First-principles data

As measured, CuInSe2 (I-42d) has an ionisation energy of 5.65 eV (single crystal, (011) face, photoelectron spectroscopy). PBEsol predicts that a (110)-oriented alpha-CuInSe2 surface (t_film = 6.1 Å) has an IP of 5.14 eV.
As measured, the (10-10) surface of OZn (P63mc) has an ionisation energy of 7.82 eV ((10-10) face). PBEsol predicts that the (10-10) surface plane of zincite (OZn) (t_film = 11.2 Å) has an IP of 5.87 eV.
MS2 predicts that a (001)-oriented alpha-Ge surface (7.1 Å film with H-terminated surfaces) has an IP of 5.18 eV.
HSE06@PBE predicts that the (100) surface of PbSbO2Br [I4mm] (5.9 Å film) has an IP of 5.90 eV.
PBE+D3 gives a two-dimensional structure of Ga3InSe4 [#8] (N = 2 layers) (remark: doubtful) an IP of 5.59 eV.
SCAN gives a two-dimensional structure of AlGa3Te4 an IP of 5.16 eV.
PBE gives a (110)-oriented thortveitite-type As2Mg2O7 surface (t_film = 15.5 Å) an IP of 7.58 eV.
LDA predicts that a (10-10)-oriented trigonal F6Li2Zr surface (t_film = 17.2 Å) has an IP of 8.91 eV.
Experimentally, GaSe (phase not stated) has an ionisation energy of 5.4 eV. LDA gives a two-dimensional structure of δ-GaSe [#186] (1-layer) an IP of 5.88 eV.
PBE predicts that a thin film exposing the (001) face of Na3PS4 (ca. 14 Å thick, in the ordered crystal's own setting, outermost S sites occupied by Te) has an IP of 5.53 eV.
When Li3Bi (Fm-3m) is measured, the ionisation energy is 3.6 eV (photoemissive threshold). PBE gives the (10-11) surface of Li3Bi [P63/mmc] (11.2 Å film) an IP of 3.26 eV.
PBE gives the (110) surface of LiAgF2 [I-42d] (7.3 Å film) an IP of 6.29 eV.
Measurements on PbTe (Fm-3m) find an ionisation energy of 5 eV (photoemission threshold). LDA predicts that a (001)-oriented rocksalt PbTe surface [#225] (t_film = 6.4 Å) has an IP of 4.70 eV.
HSE06 predicts that a (010)-oriented Ga3PSb2 surface [#44] (t_film = 19.0 Å) (remark: doubtful: the step to a band edge, which was taken from another method's bands, may not hold here) has an IP of 4.91 eV.
PBE predicts that a two-dimensional structure of BrPPt2 [#160] (N = 3 layers) (remark: doubtful) has an IP of 5.24 eV.
r²SCAN+rVV10 gives a sheet of PbAs2Se2Te2 [R-3m] (1 layer) an IP of 5.25 eV.
LDA gives a thin film exposing the (111) face of Mg2Si (slab thickness of about 15 Å) an IP of 3.13 eV.
HSE06@PBE predicts that a sheet of WMoS2Se2 [Cm] (2 layers) (remark: doubtful) has an IP of 5.34 eV.
HSEsol predicts that a (11-20)-oriented Si5Sn surface [#156] (5.9 Å film with H-terminated surfaces) has an IP of 5.28 eV.
r²SCAN gives a (100)-oriented Si2Sn surface [#74] (6.1 Å film with H-terminated surfaces) an IP of 4.74 eV.
PBE+D3 predicts that a (010)-oriented GeSe2 surface [#43] (t_film = 9.7 Å) has an IP of 5.80 eV.
r²SCAN predicts that a (010)-oriented HfO4Si surface [#65] (t_film = 6.5 Å) has an IP of 7.58 eV.
r²SCAN+rVV10 gives a two-dimensional structure of MoSeTe [#186] (N = 2 layers) (remark: doubtful) an IP of 4.29 eV.
BLYP predicts that a (110)-oriented vacancy-ordered double perovskite Br6Cs2Pt surface (t_film = 7.5 Å) has an IP of 6.14 eV.
MS2 gives a (11-20)-oriented AlGaP2 surface [#160] (t_film = 11.6 Å) an IP of 5.83 eV.
LDA predicts that a (11-20)-oriented Al2InP3 surface [#156] (t_film = 4.0 Å) has an IP of 6.02 eV.
In the lab, TiO2 (anatase, I41/amd) shows an ionisation energy of 7.3 eV (valence band maximum relative to vacuum). HSE06 gives the (100) surface plane of O2Ti(B) (t_film = 11.8 Å) an IP of 8.56 eV.
r²SCAN gives a thin film exposing the (100) face of O3Y2 (slab thickness of about 11 Å) an IP of 5.37 eV.
PBE+D3(BJ) gives a two-dimensional structure of Sb2Te3 [#166] (N = 2 layers) an IP of 4.64 eV.
PBE+U+D3 gives a (11-20)-oriented CuLaOS surface [#187] (t_film = 8.0 Å) an IP of 3.68 eV.
In experiments on MgO (Fm-3m), the ionisation energy is 6.7 eV (MIES). HSE06 gives the (110) surface plane of periclase (MgO) (t_film = 9.0 Å) an IP of 5.56 eV.
PBEsol gives a (11-20)-oriented BrHg2P surface [#160] (t_film = 4.3 Å) an IP of 5.82 eV.